Benchmark for AlB2-type TaB2 (P6/mmm)

Bulk modulus. In the lab it is 336.3 GPa (AlB2-type hexagonal, powder, equation of state from high-pressure X-ray diffraction). Calculations give 316.6 GPa with r²SCAN, 304.7 GPa with GGA-PBE, 325 GPa with r2SCANh, 296 GPa with revPBE, 325 GPa with HSE06, 273 GPa with PET-OMat, Reuss's bound at 300 K, on a structure that the potential relaxed and DFT didn't, 301 GPa with rVV10, 302 GPa with r2SCAN, Reuss's bound at 300 K, 324 GPa with AM05, 334 GPa with LDA, 319.7 GPa with GGA-PBEsol, 305 GPa with rev-vdW-DF2, 328 GPa with PBE0 and 306 GPa with PBEsol, Reuss's bound at 300 K, on the crystal relaxed again in that.

Lattice constant c. Experiment gives 3.241 Å (AlB2 type). Calculations give 3.287 Å with HSE06, 3.28 Å with PBE0, 3.319 Å with rev-vdW-DF2, 3.284 Å with revTPSS, 3.289 Å with r2SCAN+D3, 3.457 Å with vdW-DF2, 3.34 Å with RPBE, 3.286 Å with GGA-PBEsol, 3.292 Å with r2SCAN+D4, 3.309 Å with r²SCAN, 3.263 Å with HSEsol, 3.327 Å with GGA-PBE, 3.264 Å with LDA and 3.334 Å with r2SCAN-L.

Cohesive energy. In the lab it is 502.9 kcal/mol, or 7.269 eV per atom (derived from the formation enthalpy) and 7.37 eV per atom (hexagonal, atomization energy from thermochemical data at 298 K). Calculations give 7.68 eV/atom with r2SCAN+rVV10, 7.53 eV/atom with GGA-PBE, 7.46 eV/atom with r²SCAN, 7.08 eV/atom with the RPA on formation and cohesion (on r2SCAN's orbitals) and 7.08 eV/atom with RPA, on the r2SCAN structure.